BaSi6 (Cmcm): calculated and measured properties

Volume
- expt.: 19.84 Å³/atom (293 K, diffraction)
- calculated, PBE+D3: 19.63 Å³/atom
- calculated, PW91: 20.45 Å³/atom
- calculated, PET-OMat-S (machine-learned potential): 20.31 Å³/atom
- calculated, PBE: 20.13 Å³/atom
- calculated, r2SCAN+rVV10: 19.89 Å³/atom
- calculated, LDA: 19.34 Å³/atom
- calculated, r²SCAN: 20.05 Å³/atom
- calculated, PET-MAD-S 1.6 (machine-learned potential): 19.98 Å³/atom